Calculated properties

| Formula | Symmetry | Case | Functional | Remark | Result | expt. |
|---|---|---|---|---|---|---|
| In4GaN5 | Imm2 | - | hybrid DFT (HSE06) | - | formation energy 0.0 eV per atom | - |
| Au2GeSb | R-3m, #166 | (11-20) slab, 4.0 Å thick | SCAN+rVV10 | - | calculated band gap 0.0 eV | - |
| Hf2SSe3 | - | two-dimensional crystal | r²SCAN-L | - | electron affinity 4.9 eV | - |
| CaC6 | P6_3/mmc, #194 | zirconium substituting for calcium, 1 out of 8 | MS-B86bl | doubtful: it includes the strain energy of another functional's geometry | substitution energy 1.1 eV | - |
| MgCa4Se5 | R-3m, #166 | neutral calcium vacancy (site 1 of 2), relative to the pure elements, supercell of 30 atoms | hybrid DFT (HSE06) | doubtful: it includes the strain energy of another functional's geometry | formation energy 7.7 eV | - |
| cubic potassium hexafluorogermanate | - | (110) slab, 5.8 Å thick | HISS | - | calculated smallest direct gap 9.737 eV | - |
| Sn2Pb8Se5Te5 | P1, #1 | - | DFT (LDA) | - | calculated widest gap near the Fermi level 0.220 eV; calculated gap between filled and empty levels 0.220 eV | - |
| Al2CuSc3 | P4/mmm, #123 | - | PET-OMat-S (machine-learned potential) | - | bulk modulus 79 GPa | - |
| strontium orthostannate (Sr2SnO4) | Cmce, #64 | (110) slab, 5.2 Å thick | HISS | - | calculated band gap 4.3 eV | bulk Sr2SnO4 (Cmce): optical gap = 4.6 eV (roughly, at an unstated temperature, by optical absorption) |
| Co2FeW | P4/mmm, #123 | manganese substituting for iron, 1 out of 8 | DFT (r2SCAN) | - | lattice constant a 3.627 Å; lattice constant c 3.538 Å; mean distance from the doped site to its 12 nearest neighbours 2.552 Å; change in volume per atom 3.113 % | - |
| AlRu2Si | P4/mmm, #123 | - | rMS-RPBEl | - | density of states within about 0.4 eV of the Fermi level 0.430 states/eV per atom | - |
| KRb2OCl | Cmcm, #63 | (100) slab, 4.1 Å thick | DFT-PBEsol | - | electron affinity 1.0 eV | - |
| ZnAg8Au2 | C2/m, #12 | (001) slab, 12.3 Å thick | DFT (r2SCAN) | - | work function 4.3 eV | - |
| PtRu2Ti3 | P4/mmm, #123 | (110) slab, 6.6 Å thick | r²SCAN+SOC | - | density of states within about 0.2 eV of the Fermi level 0.586 states/eV per atom | - |
| Co2CuSn4 | R-3m | - | DFT-PBEsol | - | elastic constant C33 180.7 GPa; elastic constant C44 64.55 GPa; Poisson's ratio (Hill average) 0.306; longitudinal speed of sound in a polycrystal 4.533 km/s; transverse speed of sound in a polycrystal 2.398 km/s; elastic Debye temperature 304.1 K | - |
| LuPtSn | P-62m | (10-10) surface, 12.8 Å film | vdW-DF2 | - | work function 4.0 eV | - |
| Pd7LaAs2 | I4/mmm, #139 | (100) slab, 8.3 Å thick | DFT-PBEsol | - | density of states within about 0.2 eV of the Fermi level 0.424 states/eV per atom | - |
| Al3PdHf2 | P6_3/mmc, #194 | neutral palladium antisite on the aluminum site, cell size N_atoms = 36 | vdW-DF2 | - | density of states within about 0.4 eV of the Fermi level 0.817 states/eV per atom | - |
| Al2InY5 | Fmmm, #69 | neutral indium vacancy, relative to the pure elements, supercell of 32 atoms | vdW-DF3-opt1 | doubtful: it includes the strain energy of another functional's geometry | formation energy 2.9 eV | - |
| SnGeTe2 | Cm, #8 | (010) slab, 4.3 Å thick | DFT-PBEsol | - | mean distance to the nearest neighbour 2.833 Å; distance between the film's outermost nuclei 2.321 Å; shortest distance between two atoms 2.762 Å | - |
| Ga3ZnCa | I-4m2, #119 | (100) slab, 6.2 Å thick | DFT (r2SCAN) | - | mean distance to the nearest neighbour 2.675 Å; distance between the film's outermost nuclei 4.688 Å; shortest distance between two atoms 2.530 Å | - |
| Ta2Nb3VC3 | P3m1 | neutral Nb-on-Ta antisite (site 2 of 2), 36-atom cell, from the pure elements | DFT (r2SCAN) | - | formation energy 0.2 eV | - |
| TaMoS2Se2 | Pmc21 | neutral Ta-on-Mo antisite, 24-atom cell | rVV10 | - | density of states within about 0.4 eV of the Fermi level 0.565 states/eV per atom | - |
| Hf2CN | P4/nmm, #129 | (100) slab, 8.0 Å thick | HSE03+SOC | - | work function 3.0 eV | - |